First-principles data

We ran Boltzmann equation in r2SCAN+rVV10 on tetragonal CdMg3Te4 (No. 115) and found that its coherence fraction κC/(κP + κC) at room temperature from r2SCAN BTE calculations is 0.91 %, its κph anisotropy ratio (max/min, 300 K, r2SCAN-BTE) is 1.37, its lowest principal lattice thermal conductivity at room temperature from the phonon Boltzmann equation with r2SCAN force constants is 4.83 W m-1 K-1, its average relative linewidth ⟨Γ/ω⟩ at room temperature from the r2SCAN phonon Boltzmann equation is 1.15 % and its average lattice thermal conductivity at room temperature (r2SCAN+rVV10) is 6 W m-1 K-1.
When monoclinic V3YO9 (No. 11) is calculated with Boltzmann equation in r2SCAN, the coherence fraction κC/(κP + κC) at room temperature from r2SCAN BTE calculations is 24.23 %, the ratio of the largest to the smallest principal lattice thermal conductivity at room temperature calculated with r2SCAN is 1.86, the lattice thermal conductivity along the least conductive direction at room temperature (r2SCAN) is 1.41 W m-1 K-1, the mode-averaged phonon linewidth normalized by frequency at room temperature with the r2SCAN meta-GGA is 3.2 % and the κl,avg (300 K, phonon BTE, r2SCAN) is 2.19 W m-1 K-1.
When CdI2-type zirconium(IV) telluride is calculated with Boltzmann equation in r2SCAN+rVV10, the coherence fraction κC/(κP + κC) at room temperature from r2SCAN BTE calculations is 1.00 % and the average relative linewidth ⟨Γ/ω⟩ at room temperature from the r2SCAN phonon Boltzmann equation is 1.50 %.
We ran Boltzmann equation in r2SCAN on tetragonal IrNa4O4 (No. 87) and found that its coherence fraction κC/(κP + κC) at room temperature from r2SCAN BTE calculations is 5.99 % and its average relative linewidth ⟨Γ/ω⟩ at room temperature from the r2SCAN phonon Boltzmann equation is 2.91 %.
We ran Boltzmann equation in r2SCAN on Cu2MgSiS4 (Pmn21) and found that its coherence fraction κC/(κP + κC) at room temperature from r2SCAN BTE calculations is 3.66 %, its κph anisotropy ratio (max/min, 300 K, r2SCAN-BTE) is 1.30, its lowest principal lattice thermal conductivity at room temperature from the phonon Boltzmann equation with r2SCAN force constants is 4.15 W m-1 K-1, its average relative linewidth ⟨Γ/ω⟩ at room temperature from the r2SCAN phonon Boltzmann equation is 2.69 % and its κl,avg (300 K, phonon BTE, r2SCAN) is 4.84 W m-1 K-1.
We ran Boltzmann equation in r2SCAN on TlLaS2 (R-3m) and found that its coherence fraction κC/(κP + κC) at room temperature from r2SCAN BTE calculations is 6.20 %, its κph anisotropy ratio (max/min, 300 K, r2SCAN-BTE) is 2.11, its lowest principal lattice thermal conductivity at room temperature from the phonon Boltzmann equation with r2SCAN force constants is 0.80 W m-1 K-1, its mode-averaged phonon linewidth normalized by frequency at room temperature with the r2SCAN meta-GGA is 4.8 % and its mean phonon thermal conductivity at room temperature calculated with the r2SCAN functional is 1.38 W m-1 K-1.
When tetragonal GaBe2CuSe4 (No. 121) is calculated with Boltzmann equation in r2SCAN, the coherence fraction κC/(κP + κC) at room temperature from r2SCAN BTE calculations is 0.67 %, the κph anisotropy ratio (max/min, 300 K, r2SCAN-BTE) is 1.16, the lowest principal lattice thermal conductivity at room temperature from the phonon Boltzmann equation with r2SCAN force constants is 15.29 W m-1 K-1, the average relative linewidth ⟨Γ/ω⟩ at room temperature from the r2SCAN phonon Boltzmann equation is 0.88 % and the κl,avg (300 K, phonon BTE, r2SCAN) is 16.93 W m-1 K-1.
We ran Boltzmann equation in r2SCAN on hexagonal gallium monophosphide and found that its coherence fraction κC/(κP + κC) at room temperature from r2SCAN BTE calculations is 0.00 %, its κph anisotropy ratio (max/min, 300 K, r2SCAN-BTE) is 1.07, its lattice thermal conductivity along the least conductive direction at room temperature (r2SCAN) is 103.9 W m-1 K-1, its average relative linewidth ⟨Γ/ω⟩ at room temperature from the r2SCAN phonon Boltzmann equation is 0.60 % and its κl,avg (300 K, phonon BTE, r2SCAN) is 108.74 W m-1 K-1. Experimentally, GaP (F-43m) has a thermal conductivity of 0.8 W/(cm K).
When orthorhombic NbI2Cl2 (No. 71) is calculated with Boltzmann equation in r2SCAN+rVV10, the coherence fraction κC/(κP + κC) at room temperature from r2SCAN BTE calculations is 3.54 %, the κph anisotropy ratio (max/min, 300 K, r2SCAN-BTE) is 5.10, the lowest principal lattice thermal conductivity at room temperature from the phonon Boltzmann equation with r2SCAN force constants is 0.83 W m-1 K-1, the average relative linewidth ⟨Γ/ω⟩ at room temperature from the r2SCAN phonon Boltzmann equation is 1.89 % and the average lattice thermal conductivity at room temperature (r2SCAN+rVV10) is 2.01 W m-1 K-1.
When tetragonal MoIn2O6 (No. 136) is calculated with Boltzmann equation in r2SCAN, the coherence fraction κC/(κP + κC) at room temperature from r2SCAN BTE calculations is 7.56 %, the κph anisotropy ratio (max/min, 300 K, r2SCAN-BTE) is 1.06, the lowest principal lattice thermal conductivity at room temperature from the phonon Boltzmann equation with r2SCAN force constants is 7.61 W m-1 K-1, the average relative linewidth ⟨Γ/ω⟩ at room temperature from the r2SCAN phonon Boltzmann equation is 3.38 % and the κl,avg (300 K, phonon BTE, r2SCAN) is 7.90 W m-1 K-1.
When chalcopyrite lithium selenoindate is calculated with Boltzmann equation in r2SCAN, the coherence fraction κC/(κP + κC) at room temperature from r2SCAN BTE calculations is 1.20 %, the κph anisotropy ratio (max/min, 300 K, r2SCAN-BTE) is 1.35, the lattice thermal conductivity along the least conductive direction at room temperature (r2SCAN) is 6.29 W m-1 K-1, the average relative linewidth ⟨Γ/ω⟩ at room temperature from the r2SCAN phonon Boltzmann equation is 1.22 % and the κl,avg (300 K, phonon BTE, r2SCAN) is 7.04 W m-1 K-1. As measured, LiInSe2 (Pna21) has a thermal conductivity of 4.9 W/(m K) (295 K).
We ran Boltzmann equation in r2SCAN+rVV10 on SnTeS (P21/c) and found that its coherence fraction κC/(κP + κC) at room temperature from r2SCAN BTE calculations is 4.27 %, its κph anisotropy ratio (max/min, 300 K, r2SCAN-BTE) is 1.91, its lowest principal lattice thermal conductivity at room temperature from the phonon Boltzmann equation with r2SCAN force constants is 0.86 W m-1 K-1, its average relative linewidth ⟨Γ/ω⟩ at room temperature from the r2SCAN phonon Boltzmann equation is 1.83 % and its average lattice thermal conductivity at room temperature (r2SCAN+rVV10) is 1.18 W m-1 K-1.